Simulation summary

| Compound | Space group | Case | Theory | Remark | Result | experimental value |
|---|---|---|---|---|---|---|
| InAlBAs3 | Pmn21 | - | r2SCAN | - | volume 21.1 Å³ per atom | - |
| ordered Zn0.5Cd0.5I2 | P222_1 | at the lattice parameters of ZnCdAt4 | r2SCAN | - | lowest optical phonon at the zone centre (negative if imaginary) 19.60 cm⁻¹; mean electronic relative permittivity 3.686; long-wavelength refractive index (mean over directions) 1.920 | - |
| VMoP2 | Pmm2 | 1 + 1 superlattice | r2SCAN | - | energy of formation -0.80 eV per atom | - |
| ordered AlP0.75As0.25 | R3m | - | r2SCAN | without LO-TO splitting | top optical phonon 466 cm⁻¹ | - |
| HgSe | R3m | at the lattice parameters of CdSe | PET-MAD-S 1.6 (machine-learned potential) | without LO-TO splitting | top optical phonon 184 cm⁻¹ | unstrained HgSe (F-43m): highest zone-centre phonon = 133 cm⁻¹ (90 K, Raman scattering) |
| VNO5 | P4/nmm | - | HSE06+D3 | - | lowest optical phonon at the zone centre (negative if imaginary) -135.4 cm⁻¹ | - |
| WSi3C4 | Amm2 | - | r2SCAN | - | volume 11.1 Å³ per atom | - |
| Mo2RhIr | Pmmm | - | PET-OMAD-S (machine-learned potential) | without LO-TO splitting | top optical phonon 218 cm⁻¹ | - |
| ZrIn2Ga | P4/mmm | - | r2SCAN | - | resistivity at 300 K 21.4 μΩ cm | - |
| Zr3NiAgCuAl3 | P-6 | - | r2SCAN | - | energy of formation -0.50 eV per atom | - |
| Nb2WZn | P4/mmm | - | HSE06 | - | energy of formation -0.03 eV per atom | - |
| SrCa2Te3 | P-3m1 | - | LDA | - | hole mass (harmonic mean over directions) 0.276 m_e | - |
| NiSn2 | Fm-3m | - | LDA | doubtful: it includes the strain energy of another functional's geometry | energy of formation -0.22 eV per atom | - |
| La4PAsBiSb | P2/m | - | PBEsol | - | density of states within about 0.2 eV of the Fermi level 0.175 states/eV per atom; shear modulus (Hill average) 34.73 GPa; Young's modulus (Hill average) 88.20 GPa; Poisson's ratio (Hill average) 0.270; longitudinal speed of sound in a polycrystal 4.057 km/s; transverse speed of sound in a polycrystal 2.278 km/s | - |
| Cs2KRhF6 | Fm-3m | - | HSE06 | - | computed band gap 4.43 eV | - |
| Na3MnH6 | R-3 | (11-20)-plane biaxial strain: -2.4% | r2SCAN | - | lowest optical phonon at the zone centre (negative if imaginary) 103.9 cm⁻¹ | - |